First-principles data

MnNi7 in I4/mmm by PET-OMat-S (machine-learned potential) (remark: without LO-TO splitting) => ω_max(Γ) 286 cm^-1
palladium(II) sulfide in P63/mmc by r2SCAN (remark: without LO-TO splitting) => ω_max(Γ) 215 cm^-1; vs experiment: PdS (tetragonal PdS, P42/m): highest zone-centre phonon = 400.1 cm⁻¹ (ceramic, 10 K, Raman scattering)
Ta5Au3 in P4/mmm by r2SCAN (remark: without LO-TO splitting) => ω_max(Γ) 185 cm^-1
K2AuGaF6 in C2/m by PBEsol (remark: without LO-TO splitting) => ω_max(Γ) 569 cm^-1